tetragonal SnZn8 [#139] was studied in HSE06, where its computed band gap E_g equals 0.00 eV. ZrSnSe2Te2 [P-3m1] (-3% biaxial strain in the (0001) plane) was studied in r²SCAN+rVV10, where its computed band gap E_g equals 0.00 eV. monoclinic ordered In0.75Al0.25Sb [#10] (applied [100]–[010] shear of +3.6%) was studied in r2SCAN, where its computed band gap E_g equals 0.00 eV. monoclinic Mg2Sb2O7 [#12] was studied in AK13, where its computed band gap E_g equals 3.28 eV. C4HN5 [P21/c] (+1.5% uniaxial strain along [100], other dimensions held) was studied in DD-RSH-CAM, where its computed band gap E_g equals 7.13 eV. Within HSE06+D3(BJ), monoclinic PtSnTi2S8 [#10] is found to have a computed band gap E_g of 0.55 eV. tetragonal SnHgNa2Se4 [#121] was studied in PBEsol, where its computed band gap E_g equals 1.15 eV. Within AM05, MoCr2AlC2 [P63/mmc] is found to have a computed band gap E_g of 0.00 eV. Within B1WC, orthorhombic C6H15Cl3CuN2O [#33] (under an applied pressure of 1.5 GPa) is found to have a computed band gap E_g of 2.68 eV. orthorhombic CuSrO2 [#63] (-1% strain applied along the [010] axis) was studied in HISS (remark: doubtful), where its computed band gap E_g equals 1.53 eV. In the lab, unstrained CuSrO2 (Cmcm) shows a band gap of 1.42 eV (single crystal, 300 K, polarized absorption). tetragonal Pt3Co [#129] was studied in PBEsol+SOC, where its computed band gap E_g equals 0.00 eV. Within WC, hexagonal AuAgCs2Te2 [#187] is found to have a computed band gap E_g of 0.00 eV. Within r2SCAN, tetragonal Pt2VTa5 [#115] (ferromagnetic (110) planes stacked antiferromagnetically) is found to have a computed band gap E_g of 0.00 eV. hexagonal ZnAg4Sr [#187] (+2% isotropic strain within the (0001) plane) was studied in rMS-RPBEl, where its computed band gap E_g equals 0.00 eV. tetragonal Pd9V7 [#139] was studied in HISS, where its computed band gap E_g equals 0.00 eV. monoclinic ReNbTaZrS8 [#8] was studied in r²SCAN+D3(BJ), where its computed band gap E_g equals 0.00 eV.